Compound; Space group; System; Theory; Result; observed
cubic MoCo2Al; Fm-3m; spin-parallel state; PBEsol; net magnetic moment μ 0.62 μB per atom; -
tetragonal Au5Ga3; P4/mmm; -; HSE06; volume 17.3 Å³/atom; -
orthorhombic Ga5Al3N8; Amm2; -; PBEsol; ΔE_f -0.95 eV atom⁻¹; -
hexagonal SnAt2; P6_3mc; -; LDA; harmonic mean of the directional hole effective masses 0.470 m0; -
ScTaO4; Cmmm; +2% uniaxial strain along [010]; B3LYP; calculated VBM–CBM gap 4.10 eV; -
D022 VPt3; I4/mmm; -; HSE06; volume 14.9 Å³/atom; volume = 14.36 Å³/atom (diffraction)
rhombohedral Rb2O; R-3m; -; PBEsol; volume 31.6 Å³/atom; Rb2O (Fm-3m): volume = 25.52 Å³/atom (diffraction)
trigonal GeSi4C5; P3m1; in the unit cell of SnSi4C5; HSE12; calculated lowest direct bandgap 4.281 eV; -
orthorhombic MoCo5; Cmmm; -; r2SCAN; "density of states within about 0.2 eV of the Fermi energy 0.923 states/eV per atom; degree of spin polarisation around E_F -30.66 %; polycrystalline shear modulus in the Voigt-Reuss-Hill approximation 102.5 GPa; Young's modulus (Voigt–Reuss–Hill average) 264.3 GPa; highest spin magnetic moment among all atomic sites 1.762 μB; polycrystalline Poisson's ratio ν (Hill average) 0.289"; -
Ge7S2Se2Te3; R-3m; -; MACE-MPA-0 (machine-learned potential); compression modulus 58 GPa; -
Mn2Pt3Au3; Pmmm; -; r2SCAN; compression modulus 184 GPa; -
rhombohedral Li3NbS3Se; R3m; -; PBEsol+DMFT; calculated VBM–CBM gap 2.87 eV; -
tetragonal NbFeIr2; P4/mmm; -; MACE-MPA-0 (machine-learned potential); "stiffness matrix element C44 150.5 GPa; polycrystalline Poisson's ratio ν (Hill average) 0.282; v_L (polycrystal) 5.525 km s⁻¹; v_t (polycrystal) 3.046 km s⁻¹; Debye characteristic temperature from elastic data 414.7 K"; -
Fe4IrGa5; P4/mmm; -; PET-OMat-S (machine-learned potential); volume 12.6 Å³/atom; -
monoclinic NaHgSe; C2/m; [001] axis strained uniaxially by -1%; r2SCAN; electron effective mass m* 0.35 m0; -
trigonal HfV2SiC4; P3m1; P = 16 GPa; TM; density of states within about 0.2 eV of the Fermi energy 0.601 states/eV per atom; -